DFT results

rSCAN run on monoclinic SiGe₅N₈ (Pm, monoclinic), (001) in-plane biaxial strain of +1.6% finished: calculated band gap = 2.86 eV
mBJ run on antiperovskite Na₃OI finished: mean electron mass = 0.40 electron masses
PET-MAD-S 1.6 (machine-learned potential) run on BaAlSi (P-6m2) finished: shear modulus (Hill average) = 40.73 GPa, Young's modulus (Hill average) = 98.20 GPa, elastic constant C11 = 124.5 GPa, elastic constant C12 = 33.31 GPa, elastic constant C13 = 24.58 GPa, elastic constant C33 = 92.78 GPa
PET-MAD-S 1.6+D3(BJ) (machine-learned potential) run on orthorhombic Sb₂Se₃ (Pnma, orthorhombic), (100) in-plane biaxial strain of -0.75% finished: volume = 27.7 Å³ per atom [lab value: unstrained Sb2Se3 (Pnma): volume = 26.92 Å³/atom (diffraction)]
PET-OMat-S (machine-learned potential) run on NiO (R-3m), -1.5% biaxial strain in the (0001) plane finished: energy relative to the unstrained cell = 4.032 meV/atom, mean in-plane stress, positive in tension = -4.676 GPa
PBEsol run on orthorhombic Al₃As₂Sb (Imm2, orthorhombic), +0.8% uniaxial deformation along [100] finished: calculated smallest direct gap = 1.013 eV
PBEsol run on monoclinic MgTiO₃ (C2/m, monoclinic), (001) in-plane biaxial strain of +1.5% finished: lattice constant a = 11.33 Å, lattice constant b = 2.981 Å, lattice constant c = 6.505 Å, density = 3.767 g/cm³, mean distance to the nearest neighbour = 1.901 Å, shortest distance from O to its first shell of neighbours = 1.757 Å [lab value: unstrained MgTiO3 (R-3): density = 3.91 g/cm³ (single crystal, synthetic crystals, specific gravity)]
PBEsol run on BAlNSb (Pmm2), at 12 GPa finished: density of states within about 0.2 eV of the Fermi level = 0.212 states/eV per atom, mean Fermi velocity = 7.836 10⁵ m/s